1. Pb2MgIrO6 [C2/m]: DFT (r2SCAN) V/N 12.5 Å³ per atom
2. BeGa2Te2 [P-4m2]: r²SCAN+rVV10 V/N 26.9 Å³ per atom
3. yttrium zirconate [Pm]: DFT (r2SCAN) V/N 13.0 Å³ per atom
4. Pt3AlO2 [P-3m1]: DFT (r2SCAN) V/N 12.0 Å³ per atom
5. RbNaCoMnSe3 [Cmc21]: DFT (r2SCAN) V/N 27.3 Å³ per atom
6. lanthanum yttrium oxide [Ibca]: DFT (r2SCAN) V/N 16.6 Å³ per atom
7. In2AlAsP2 [P21]: r²SCAN+rVV10 V/N 24.4 Å³ per atom
8. MnTi3N4 [Pm-3m]: DFT-PBEsol V/N 9.1 Å³ per atom
9. LiAgGeO2 [P1]: DFT (r2SCAN) V/N 11.3 Å³ per atom
10. thallium orthosilicate [P42/n]: DFT (r2SCAN) V/N 20.4 Å³ per atom
11. Cu2HgSn2O4 [P1]: r²SCAN+rVV10 V/N 13.4 Å³ per atom
12. SrTcO3 [Cmc21]: DFT (r2SCAN) V/N 12.5 Å³ per atom
13. FeScSe3 [C2/m]: r²SCAN+rVV10 V/N 24.3 Å³ per atom
14. AgAuIn2Te4 [P-42m]: DFT (r2SCAN) V/N 34.7 Å³ per atom
15. Ti6CuGa [P3m1]: DFT (r2SCAN) V/N 16.1 Å³ per atom
16. Mo3O5 [C2/c]: hybrid DFT (HSE06) V/N 11.0 Å³ per atom
17. Au5SbS4 [P4/mmm]: r²SCAN+rVV10 V/N 21.1 Å³ per atom
18. Li7Mn20O40 [Cm]: r²SCAN+U V/N 10.4 Å³ per atom
19. Co2FeRuS5 [I-4]: r²SCAN+rVV10 V/N 15.6 Å³ per atom
20. TiTa2O7 [Pnna]: r²SCAN+rVV10 V/N 11.4 Å³ per atom
21. Al2TeS5 [P1]: r²SCAN+rVV10 V/N 23.9 Å³ per atom
22. BaMo4Sb12 [Im-3]: DFT (r2SCAN) V/N 27.2 Å³ per atom
23. Sc3RuC4 [Immm]: DFT (r2SCAN) V/N 11.5 Å³ per atom [experiment: volume 11.51 Å³/atom (293 K, diffraction)]
24. Te2Se4 [C2/m]: r²SCAN+rVV10 V/N 30.5 Å³ per atom
25. (N3S4)(NO3) [P21/c]: rev-vdW-DF2 V/N 16.0 Å³ per atom [experiment: volume 16.30 Å³/atom (diffraction)]
26. Sb2SiSe5 [P21/c]: r²SCAN+rVV10 V/N 28.0 Å³ per atom
27. Mn5Sn [P-62m]: DFT (r2SCAN) V/N 15.9 Å³ per atom
28. Ca4P2Se [Cmcm]: DFT (r2SCAN) V/N 27.3 Å³ per atom
29. germanium nitride [Cmcm]: DFT (r2SCAN) V/N 9.3 Å³ per atom
30. BaSrIn2Se5 [Cmc21]: DFT (r2SCAN) V/N 31.2 Å³ per atom
31. Mg2Fe2Se5 [C2]: r²SCAN+rVV10 V/N 24.1 Å³ per atom
32. GeV3OS4 [P-1]: r²SCAN+rVV10 V/N 16.5 Å³ per atom